Calculated properties

* cadmoselite (CdSe), (101̄0)-oriented surface, 14.9 Å thick film: PBE+D4 E_vac − E_VBM 5.7 eV; vs experiment: CdSe (wurtzite, P63mc): ionisation energy = 6.62 eV (photothreshold)
* Cd₄TeSe₂S (P4̄2m): GGA-PBEsol ΔEf -0.5 eV/atom
* SnGeSb₂Te₅ (Cm), (0 1 0)-oriented surface, 6.2 Å thick film: HSEsol theoretical minimum direct energy gap 0.949 eV
* AgSb2AlSe5 (P3m1): DFT-LDA DOS within ~0.2 eV of EF 0.162 states/eV per atom
* Ga₅AlAs₃Sb₃ (R3), Pb_Ga defect (site 3 of 3), substitution level 1/10: MS2 (remark: doubtful) DOS within ~0.4 eV of EF 0.154 states/eV per atom
* ordered LiBr₀.₇₅Cl₀.₂₅ (Pm3̄m): DFT-LDA V/N 18 Å³/atom
* ordered Mg₀.₂Zn₀.₈O (C2/m), (1 0 0)-oriented surface, 8.7 Å thick film: HSEsol E_vac − E_VBM 5.5 eV
* ordered Zr₀.₂₅Ti₁.₇₅N (Amm2): r²SCAN DOS within ~0.4 eV of EF 0.474 states/eV per atom
* ZrTiSe2S2 (P3m1): PBE+D3(BJ) lattice parameter a 3.557 Å, c-axis lattice parameter 23.13 Å
* cadmium zinc telluride Cd₂ZnTe₃ (Cc): PET-MAD-S 1.6 (machine-learned potential) ΔEf -0.6 eV/atom
* SiO₂ (P1̄): GGA-PBE lattice parameter a 5.050 Å, unit-cell edge length b 7.503 Å, c-axis lattice parameter 7.541 Å
* In₃Sb₂As (P2₁), V_Sb⁰ defect (site 2 of 2), pure-element reservoirs, 24-atom supercell: GGA-PBEsol (remark: doubtful: it includes the strain energy of another functional's geometry) defect formation enthalpy ΔHf 2.3 eV
* ordered Hf₀.₈Zr₀.₂Se₂ (C2/m), 2D sheet, thickness 1 layer: vdW-DF-C09 E_vac − E_VBM 5.7 eV
* ordered TiSi₀.₅Ge₀.₅ (Pmmm), Ga_Ge defect, biaxially strained by -1.2% in the ordered crystal's own (100) plane, 1 out of 8: DFT-LDA (remark: doubtful: it includes the strain energy of another functional's geometry) substitutional energy 0.2 eV
* rhodium cadmium lead germanide Rh₂CdPbGe₂ (Cm): SCAN theoretical electronic band gap 0.0 eV
* Hf-Au-Cu compound Hf₄AuCu (C2/m), (1 0 0)-oriented surface, 11.4 Å thick film: PET-OMAD-S (machine-learned potential) surface energy per unit area 2.4 J m⁻²
* Zr2AlN (P63/mmc), (10-10) surface, 5.6 Å film: r²SCAN DOS within ~0.2 eV of EF 0.678 states/eV per atom
* monoclinic ZrO₂ (P2₁/c), V_Zr⁰ defect, 24 atoms per supercell: BLYP (remark: doubtful: the moment doesn't fit the electron count, so bands are partly filled on this k-mesh) net μ_spin per cell 2.812 μ_B, maximum local spin moment 0.599 μ_B
* Si₅C (I4̄m2), (1 0 0)-oriented surface, 7.1 Å layer with hydrogen surface passivation: GGA-PBEsol (remark: doubtful: the gap is so narrow that the bands may be crossed or inverted) theoretical minimum direct energy gap 0.053 eV
* zinc-blende ZnS (F-43m): Stillinger-Weber (force field) V/N 20 Å³/atom; vs experiment: volume = 19.78 Å³/atom (diffraction)
* Ni6TlAlN2 (P4/mmm), neutral Ni vacancy (14-fold site), 40-atom cell, from the pure elements: GGA-PBEsol defect formation enthalpy ΔHf 0.8 eV
* Ni2AlAs (Pmn21): GGA-PBE DOS within ~0.2 eV of EF 0.316 states/eV per atom
* Ge4H, sheet: r²SCAN E_vac − E_VBM 4.5 eV
* Ga2AlPAs2 (Imm2), (010) surface, 8.0 Å film: SCAN (remark: doubtful: it includes the strain energy of another functional's geometry) surface energy per unit area 0.8 J m⁻²